DFT results

| Compound | Space group | System | Theory | Remark | Result | experiment |
|---|---|---|---|---|---|---|
| titanium tetrabromide | C2/c | - | LDA | - | calculated electronic band gap 1.58 eV | - |
| GST124 | R3m | atomically thin sheet, 1L | LDA | doubtful | conduction band minimum below the vacuum level 5.03 eV | - |
| ordered Ta5Ge1.5Si1.5 | Fmm2 | neutral tantalum vacancy defect (next to 2 Ge, 3 Si and 6 Ta), 32 atoms per supercell | PBE | - | electronic density of states near the Fermi level (within about 0.4 eV) 0.370 states/eV per atom | - |
| Cs2FI(100) surface | P4/mbm | d_slab = 4.4 Å | HSE06 | - | calculated lowest direct bandgap 3.269 eV | - |
| TaSiC2 | P63mc | neutral C vacancy (next to 3 Si and 1 Ta), 32-atom cell, from the pure elements | PBE | - | defect formation enthalpy ΔH_f 1.96 eV | - |
| YAlN2 | R-3m | substitutional magnesium on the yttrium site, substituted fraction x = 1/7 | r²SCAN | - | cell length a 3.169 angstrom; c lattice constant 15.35 angstrom; average distance from the dopant site to its 6 nearest neighbors 2.286 angstrom; ΔV/V (per-atom volumes) -2.453 % | - |
| tin dioxide(0001) surface | P3221 | d_slab = 8.5 Å | PBE | - | calculated electronic band gap 1.82 eV | bulk SnO2 (rutile, P42/mnm): band gap 3.7 eV |
| ordered Ga0.5Al0.5As(11-20) surface | P3m1 | d_slab = 8.0 Å | PBEsol | - | surface energy 0.66 J/m^2 | - |
| Si2CGe | P3m1 | substitutional nitrogen on the carbon site (site 2 of 2), substituted fraction x = 1/8 | LDA | - | electronic density of states near the Fermi level (within about 0.4 eV) 0.167 states/eV per atom | - |
| palladinite (palladium oxide) | - | neutral oxygen self-interstitial, 32 atoms per supercell | PBE | doubtful: the moment doesn't fit the electron count, so bands are partly filled on this k-mesh | calculated E_gap (HOMO-LUMO) 0.000 eV | - |
| A15 Nb3Pb | Pm-3n | - | r²SCAN | - | cell length a 5.351 angstrom; ρ 10.53 g/cm³; mean nearest-neighbour distance 2.754 angstrom; average distance d_avg from Pb to the 12 nearest atoms 2.991 angstrom | a = 5.27 Å (diffraction) |
| silica | I4/mcm | neutral silicon self-interstitial, 24 atoms per supercell | rev-vdW-DF2 | - | largest displacement of a host atom 0.845 angstrom | - |
| ordered Hf0.25Zr0.75O2 | Immm | substitutional vanadium on the zirconium site (site 1 of 2), substituted fraction x = 1/6 | PBEsol | - | net spin magnetization integrated over the cell 1 μB; maximum spin magnetic moment on a single atom 0.985 μB | - |
| Sb2SSeTe | R3m | sheet, 3 layers | HSE06@PBE | - | calculated electronic band gap 0.61 eV | - |
| ordered Sn0.5Ge0.5S0.5Se0.5 | R3m | - | PBEsol | doubtful: it relaxed to a cell whose proportions differ from the given one's by over 8% | ΔH_f -0.35 eV per atom | - |
| Ga3As2Sb | P3m1 | substitutional tellurium on the antimony site (site 1 of 2), substituted fraction x = 1/6 | PBE | - | cell length a 4.216 angstrom; c lattice constant 20.45 angstrom; average distance from the dopant site to its 4 nearest neighbors 2.748 angstrom; ΔV/V (per-atom volumes) 0.974 % | - |
| SnSSe | P3m1 | atomically thin sheet, 1L | r2SCAN+D3(BJ) | doubtful | valence band maximum below the vacuum level 6.30 eV | - |
| CoCuSn(11-20) surface | P63/mmc | d_slab = 8.5 Å | PBEsol | - | WF 4.59 eV | - |
| Hf2Ti3CN4 | R-3m | neutral hafnium on the titanium site (site 1 of 2), 40 atoms per supercell | r²SCAN | - | electronic density of states near the Fermi level (within about 0.4 eV) 0.342 states/eV per atom | - |
| WSeS | P-6m2 | neutral Se-on-W antisite (next to 6 Se), 24-atom cell | LDA | doubtful | net spin magnetization integrated over the cell 0.000 μB; maximum spin magnetic moment on a single atom 0.000 μB | - |
| Ni3Sn4(001) surface | C2/m | d_slab = 10.2 Å | PW91 | - | electronic density of states near the Fermi level (within about 0.2 eV) 0.609 states/eV per atom | - |
| TaWMo2(110) surface | Fm-3m | d_slab = 4.5 Å | r2SCAN+SOC | - | calculated electronic band gap 0.00 eV | - |
| Ta2VC3(10-10) surface | P-3m1 | d_slab = 10.8 Å | PBE | - | WF 4.18 eV | - |
| Ga3AsSb2 | Cmc21 | - | PBE+D3 | doubtful: it includes the strain energy of another functional's geometry | ΔH_f -0.20 eV per atom | - |